First-principles data

tetragonal copper(I) tetraiodomercurate(II) [P-42m, #111] | PBEsol | average volume per atom 32.1 Å3/atom; vs measured: volume = 32.40 Å³/atom (diffraction)